* InMg5 [P4/mmm]: BEEF-vdW V/N 23.4 A^3/atom
* GeSi3 [P3m1], at 2 GPa: Tersoff (force field) V/N 20.2 A^3/atom
* Ga5P3As2 [Imm2]: LDA calculated band-gap energy 1.19 eV [experiment: GaAs0.4P0.6 (alloy, F-43m): band gap 2.1 eV (300 K)]
* C5As4 [R3c]: r²SCAN+D3(BJ) formation energy from the elements 1.38 eV/atom
* Au3PdSc2 [P4mm]: GGA-PBEsol V/N 17.5 A^3/atom
* Ga2Li2SeTe3 [C2]: vdW-DF-cx formation energy from the elements -0.67 eV/atom
* LaRbK2I6 [R3]: LDA calculated smallest valence-to-conduction band gap at the same k-point 3.339 eV
* NiPtCo4 [P6/mmm]: GGA-PBEsol DOS within ~0.2 eV of EF 1.080 states/eV per atom, spin polarization P close to the Fermi level -74.12 %, shear modulus (VRH average) 86.97 GPa, Hill-averaged Young's modulus 232.7 GPa, stiffness matrix element C11 421.4 GPa, stiffness matrix element C12 164.2 GPa
* Al2SiTe [I-42d]: PET-OMAD-S (machine-learned potential) stiffness matrix element C44 34.29 GPa, Poisson's ratio (Hill) 0.289, polycrystalline P-wave velocity 5.163 km/s, vt (polycrystal) 2.814 km/s, Debye temperature (elastic) 315.0 K
* Pb4MgSe5 [C2/m]: GGA-PBEsol (remark: doubtful) static dielectric constant ε0 77.8
* AuY [Cmcm]: r²SCAN DOS within ~0.2 eV of EF 0.705 states/eV per atom, ⟨vF⟩ 3.832 10⁵ m/s
* SnCu2MgSe4 [P-42m]: GGA-PBEsol lowest optical phonon frequency at Γ (imaginary shown as negative) 48.60 1/cm, directionally averaged lattice thermal conductivity κL at room temperature 5.320 W/mK, lattice thermal conductivity κ⊥ (normal to c) at room temperature 5.556 W/mK, lattice thermal conductivity in the c direction at room temperature 4.848 W/mK, κl,avg (300 K, no isotope scattering) 5.399 W/mK
* half-Heusler ZrNiGe [F-43m], +3% biaxial strain in the (001) plane, other dimensions held: GGA-PBEsol lowest optical phonon frequency at Γ (imaginary shown as negative) 187.1 1/cm
* MoWTaTi [Cmm2]: GGA-PBEsol DOS within ~0.2 eV of EF 1.090 states/eV per atom, ⟨vF⟩ 3.814 10⁵ m/s, shear modulus (VRH average) 69.08 GPa, Hill-averaged Young's modulus 187.8 GPa, Drude plasma energy ħω_p averaged over directions 6.496 eV, product of resistivity and electron mean free path, averaged over directions 6.509 10⁻¹⁶ Ω m²
* Ag2SI4 [I4/m]: HSE calculated band-gap energy 2.28 eV
* Cu2SiSe3 [Cc]: PET-OMat-S (machine-learned potential) lowest optical phonon frequency at Γ (imaginary shown as negative) 47.28 1/cm